First-principles data

formula; space group; case; measured; method; remark; calculated lowest direct bandgap [eV]
Na₂CdGe₂Se₆; Cc; on the r2SCAN+rVV10 structure; -; r2SCANh; -; 2.50
Ba₆Al₄(B₆O₁₃)(B₆O₁₄)(BO₃)₂; P1̄; -; -; BEEF-vdW; -; 4.65
mullite-type PbAlO(BO₃); -; -; -; PBE+D3; -; 3.01
zinc-blende InP; F-43m; -; band gap 1.34 eV (zinc blende, 300 K); HSEsol; -; 1.41
ZrSiO4; I41/amd; on the r2SCAN structure; -; B3LYP; -; 6.99
FePS₃ (iron thiophosphate); C2/m; -; -; rVV10; -; 0.53
CsYCdSe₃; Cmcm; on the r2SCAN+rVV10 structure; optical gap 2.54 eV (for light along the 11.1 Å axis, at an unstated temperature, by optical absorption, on a single crystal); DD-r2SCANH with spin-orbit coupling; -; 3.72
tetragonal scheelite bismuth vanadium tetraoxide; -; on the r2SCAN structure; -; DD-r2SCANH with spin-orbit coupling; -; 3.43
rhombohedral germanium(II) telluride; -; -; -; B3LYP; it relaxed far from the starting structure; 2.86
Pb₃Bi(PO₄)₃; Cc; on the r2SCAN structure; -; r2SCAN0; -; 6.16
Ag2In2GeSe6; Cc; on the r2SCAN+rVV10 structure; band gap 1.62 eV (100 K, optical absorption edge); r2SCAN0; -; 2.25
ZnMoO₄ (zinc molybdenum oxide); P1̄; -; optical gap 3.96 eV (roughly, as the cut-off of a 2 mm thickness, at an unstated temperature, by optical transmission, on a single crystal); PBE0; -; 6.13